First-principles data

As measured, ThOS (P4/nmm) has a band gap of 2.22 eV (single crystal, single-crystal optical absorption).
Task: estimate the r2SCAN0 result for ThOS [P4/nmm] (with r2SCAN cell and atomic positions).
Answer: calculated least direct gap 3.03 eV

Experiment gives NaI (Fm-3m) a formation enthalpy of -287.7 kJ/mol (compiled standard enthalpy).
Q: What does PET-MAD (a learned potential that was trained on r2SCAN), at its own relaxed structure and not DFT's give for rock-salt NaI?
A: The formation energy is -1.49 eV/atom.

Q: What does B3LYP give for marcasite-type RuP2 (with r2SCAN cell and atomic positions)?
A: The calculated least direct gap is 2.17 eV.

In the lab, CaTe (Fm-3m) shows a formation enthalpy of -65 kcal/mol (NaCl type, 298 K).
Task: estimate the DFT-PBEsol result for rock-salt CaTe [Fm-3m].
Answer: formation energy -1.66 eV/atom

When Cd2SnO4 (Pbam) is measured, a = 5.546, b = 9.888, c = 3.193 Å (diffraction, on the paper's own axes).
Task: estimate the rVV10 result for Cd2SnO4 [Pbam].
Answer: lattice constant a 5.670 Å, lattice constant b 10.110 Å and lattice constant c 3.256 Å

Task: estimate the MACE-MPA-0 (a learned potential that was trained on PBE), at its own relaxed structure and not DFT's result for inverse Heusler Fe2CoSi [F-43m].
Answer: formation energy -0.33 eV/atom

Q: What does G0W0 from r2SCAN give for Cd4As2I3 [Pa-3] (geometry: r2SCAN-rVV10)?
A: The calculated least direct gap is 2.35 eV.

Q: What does DFT-r2SCAN give for KEuGeS4 [P21]?
A: The net magnetic moment is 0.86 μB/atom.

When Pt5Se4 (P21/c) is measured, the formation enthalpy is -242.7 kJ/mol, or -0.2795 eV/atom (monoclinic, 298 K).
Task: estimate the BLYP result for Pt5Se4 [P21/c].
Answer: formation energy -0.31 eV/atom

In the lab, ScAl3 (Pm-3m) shows a = 4.103 Å (L12 ordered cubic, 300 K).
Task: estimate the PBE0 result for L12 ScAl3 [Pm-3m].
Answer: lattice constant a 4.086 Å

Experiment gives LaAg (Pm-3m) a volume of 26.58 Å³/atom (diffraction).
Q: What does revTPSS give for CsCl-type LaAg [Pm-3m]?
A: The volume is 26.8 Å³/atom.

When TiO2 (P42/mnm) is measured, the electronic permittivity is 7 (rutile).
Q: What does DFT-HSE06 give for rutile (TiO2) (with r2SCAN cell and atomic positions) (remark: on the structure from r²SCAN)?
A: The electronic permittivity is 6.04.

Experiment gives Zr2Ni (I4/mcm) a formation enthalpy of -93.61 kJ/mol (298 K, direct synthesis calorimetry).
Task: estimate the HSE06+D3 result for C16 Zr2Ni [I4/mcm].
Answer: formation energy -0.30 eV/atom

Experimentally, VCl3 (R-3) has a = 6.012 Å (BiI3 type).
Q: What does r2SCANh give for VCl3 [R-3]?
A: The lattice constant a is 6.117 Å and the lattice constant c is 18.173 Å.

Q: What does PBE0 give for Cs2SnP2Se6 [P21/c]?
A: The formation energy is -0.70 eV/atom.

When BiTeCl (P63mc) is measured, the band gap is 0.7 eV (polar hexagonal layered, optical spectroscopy).
Q: What does DFT-HSE06 give for BiTeCl [P63mc]?
A: The calculated least direct gap is 2.18 eV.

Q: What does RPBE give for tetragonal KHF2 (remark: the highest of several in any direction)?
A: The LO phonon at Γ is 1620 cm⁻¹.

Measurements on Cu2ZnGeSe4 (I-4) find a band gap of 1.38 eV (powder, diffuse reflectance).
Task: estimate the HSE06+D3 result for Cu2ZnGeSe4 [I-4].
Answer: calculated band gap 1.31 eV

Q: What does B3LYP give for BaY2ZnO5 [Pnma] (remark: of the electrons alone, at long wavelengths)?
A: The refractive index is 1.98 and the birefringence is 0.0174.

Task: estimate the DFT-PBE result for KSi2P3 [C2/c].
Answer: lattice constant a 10.218 Å, lattice constant b 10.217 Å, lattice constant c 21.370 Å and cell angle β 96.87 degrees

Task: estimate the r2SCANh result for rutile CrO2.
Answer: spin moment of Cr 1.87 μB

In the lab, NaAsSe2 (Pbca) shows a = 5.83, b = 24.27, c = 11.82 Å (diffraction, on the paper's own axes).
Q: What does PBE0 give for NaAsSe2 [Pbca]?
A: The lattice constant a is 5.864 Å, the lattice constant b is 24.800 Å and the lattice constant c is 12.090 Å.

Task: estimate the r2SCAN+D3 result for CsGdCdSe3 [Cmcm].
Answer: formation energy -1.60 eV/atom

Measurements on Rb2In2(Te4O10)(TeO3)2 (P-1) find a volume of 17.27 Å³/atom (298 K, diffraction).
Q: What does revPBE give for Rb2In2(Te4O10)(TeO3)2 [P-1]?
A: The volume is 19.8 Å³/atom.